r2SCAN meta-GGA gives K2PdH2 (space group I4/mmm) a V/N of 21 Å^3/atom. r2SCAN meta-GGA gives MoSe2O7 (space group P1) a V/N of 15 Å^3/atom. r2SCAN+rVV10 predicts that Sr2SnSe3 (space group Imm2) has a V/N of 30 Å^3/atom. r2SCAN meta-GGA gives Cu2Th5As2O8 (space group I4/mmm) a V/N of 16 Å^3/atom. r2SCAN meta-GGA gives Nb3Sb (space group Pm-3n) (no spin) a V/N of 18 Å^3/atom. In experiments on Nb3Sb (Pm-3n), the volume is 18.24 Å³/atom (diffraction). DFT (PBEsol) predicts that SrRh4Zn6 (space group P-6m2) has a V/N of 16 Å^3/atom. r2SCAN meta-GGA predicts that Ti5N4H (space group R-3m) has a V/N of 9 Å^3/atom. r2SCAN meta-GGA gives cesium trichlorostannate (space group R3c) a V/N of 35 Å^3/atom. When CsSnCl3 (Pm-3m) is measured, the volume is 33.35 Å³/atom (diffraction). r2SCAN meta-GGA predicts that Er5Ga3 (space group P63/mcm) has a V/N of 25 Å^3/atom. As measured, Er5Ga3 (P63/mcm) has a volume of 24.96 Å³/atom (diffraction). LAK predicts that LiMg4AlP4 (space group C2/m) has a V/N of 18 Å^3/atom. DFT-LDA predicts that BaMgSn (space group P4/nmm) has a V/N of 31 Å^3/atom. r2SCAN meta-GGA gives Sc2TiGeC2 (space group P6_3/mmc) a V/N of 14 Å^3/atom.